Simulation summary

Within rVV10, MoWS2Te2 (No. 187) (remark: without LO-TO splitting) is found to have a top zone-centre optical mode of 382 cm^-1.
AlB2N3 (Fmm2) (at 3 GPa) was studied in r2SCAN+rVV10 (remark: without LO-TO splitting), where its top zone-centre optical mode equals 1242 cm^-1.
C2Si (P3m1) was studied in DFT (PBE) (remark: without LO-TO splitting), where its top zone-centre optical mode equals 1104 cm^-1.
V2HfSi3 (No. 65) was studied in PET-OMAD-S (machine-learned potential) (remark: without LO-TO splitting), where its top zone-centre optical mode equals 403 cm^-1.
Within DFT (PBE), Sn2CuPt (No. 164) (remark: without LO-TO splitting) is found to have a top zone-centre optical mode of 207 cm^-1.
Within GFN1-xTB (tight binding), Ga7PAs6 (No. 146) (remark: without LO-TO splitting) is found to have a top zone-centre optical mode of 303 cm^-1.
Within PBE+U, a 2D sheet of cadmium dichloride (CdCl2) (remark: without LO-TO splitting) is found to have a top zone-centre optical mode of 222 cm^-1.
Sc3PrB4O12 (No. 155) was studied in MACE-MPA-0+D3(BJ) (machine-learned potential) (remark: without LO-TO splitting), where its top zone-centre optical mode equals 1232 cm^-1.
Sb2GaP3 (No. 187) was studied in MACE-MPA-0 (machine-learned potential) (remark: without LO-TO splitting), where its top zone-centre optical mode equals 208 cm^-1.
ScGaN2 (P3m1) was studied in DFT (PBE) (remark: without LO-TO splitting), where its top zone-centre optical mode equals 601 cm^-1.
Within GFN1-xTB (tight binding), β-copper monochloride (+1% (0001) biaxial strain, out-of-plane dimension fixed) (remark: without LO-TO splitting) is found to have a top zone-centre optical mode of 248 cm^-1. As measured, unstrained CuCl (F-43m) has a highest zone-centre phonon of 173 cm⁻¹ (single crystal, 80 K, Raman).
Within MACE-MPA-0 (machine-learned potential), Sr4SeS3 (No. 221) (remark: without LO-TO splitting) is found to have a top zone-centre optical mode of 179 cm^-1.
Within PET-MAD-S 1.6+D3(BJ) (machine-learned potential), Na2TaVO6 (Fm-3m) (at 12 GPa) (remark: without LO-TO splitting) is found to have a top zone-centre optical mode of 1034 cm^-1.
CuNiRu (No. 156) was studied in SevenNet-0 (machine-learned potential) (remark: without LO-TO splitting), where its top zone-centre optical mode equals 260 cm^-1.
BiTeF (No. 186) was studied in PET-MAD-S 1.6+D3(BJ) (machine-learned potential) (remark: without LO-TO splitting), where its top zone-centre optical mode equals 213 cm^-1.
Within MACE-MPA-0 (machine-learned potential), VTiO4 (No. 119) (remark: without LO-TO splitting) is found to have a top zone-centre optical mode of 463 cm^-1.
Ag2K2SeTe (No. 99) was studied in PBE+D3 (remark: without LO-TO splitting), where its top zone-centre optical mode equals 136 cm^-1.
Within Tersoff (force field), wurtzite SiGe (uniaxial [1-100] strain of -2%) (remark: without LO-TO splitting) is found to have a top zone-centre optical mode of 460 cm^-1. As measured, Si0.5Ge0.5 (diamond-type random alloy, Fd-3m) has a highest zone-centre phonon of 490 cm⁻¹ (film, 300 K, Raman scattering).
Within PET-OMAD-S (machine-learned potential), Ga3AsSb2 (No. 44) (uniaxial [100] strain of -1.6%) (remark: without LO-TO splitting) is found to have a top zone-centre optical mode of 246 cm^-1.
Within DFT-LDA, Al3N2P (No. 44) (remark: without LO-TO splitting) is found to have a top zone-centre optical mode of 665 cm^-1.
Bi2O3 (P-3m1) (at 3 GPa) was studied in DFT (PBE) (remark: without LO-TO splitting), where its top zone-centre optical mode equals 415 cm^-1.
Within PET-OMat-S (machine-learned potential), titanium monosilicide (TiSi) (No. 65) (uniaxial [001] strain of +1.5%) (remark: without LO-TO splitting) is found to have a top zone-centre optical mode of 356 cm^-1.
Within GFN1-xTB (tight binding), carbon (C) (No. 227) ((001)-plane biaxial strain: -1.5%) (remark: without LO-TO splitting) is found to have a top zone-centre optical mode of 1351 cm^-1. Measurements on unstrained C (diamond, Fd-3m) find a highest zone-centre phonon of 1331 cm⁻¹ (Raman).
Within DFT-LDA, antifluorite dilithium sulfide ((110)-plane biaxial strain: +3.6%) (remark: without LO-TO splitting) is found to have a top zone-centre optical mode of 388 cm^-1. When unstrained Li2S (Fm-3m) is measured, the highest zone-centre phonon is 373 cm⁻¹ (powder, Raman spectroscopy).
Within DFT (PBE), tantalum(III) nitride (TaN) (No. 186) (remark: without LO-TO splitting) is found to have a top zone-centre optical mode of 638 cm^-1.
Al6PAs2Sb3 (No. 156) ((0001)-plane biaxial strain: +0.75%) was studied in DFT (PBEsol) (remark: without LO-TO splitting), where its top zone-centre optical mode equals 418 cm^-1.
tetragonal caesium superoxide (+2% (001) biaxial strain, out-of-plane dimension fixed) was studied in SevenNet-l3i5 (machine-learned potential) (remark: without LO-TO splitting), where its top zone-centre optical mode equals 1108 cm^-1. Measurements on unstrained CsO2 (I4/mmm) find a highest zone-centre phonon of 1136 cm⁻¹ (single crystal, Raman).
ZrSi2O6 (No. 15) was studied in MACE-MPA-0 (machine-learned potential) (remark: without LO-TO splitting), where its top zone-centre optical mode equals 1034 cm^-1.
Within DFT (PBEsol), HfZr3O8 (No. 115) (remark: without LO-TO splitting) is found to have a top zone-centre optical mode of 652 cm^-1.
rutile titanium(IV) oxide (No. 136) ((001)-plane biaxial strain: +0.75%) was studied in DFT (PBE) (remark: without LO-TO splitting), where its top zone-centre optical mode equals 763 cm^-1. As measured, unstrained TiO2 (P42/mnm) has a highest zone-centre phonon of 828 cm⁻¹ (300 K, polarised Raman).
B1 columbium carbide was studied in optB88-vdW (remark: without LO-TO splitting), where its top zone-centre optical mode equals 503 cm^-1. In the lab, it shows a zone-centre TO phonon of 17 THz (zone-centre optical mode, TO and LO not distinguished).
Within PET-OMat-S (machine-learned potential), famatinite AlGa3As4 ((100)-plane biaxial strain: +1%) (remark: without LO-TO splitting) is found to have a top zone-centre optical mode of 339 cm^-1.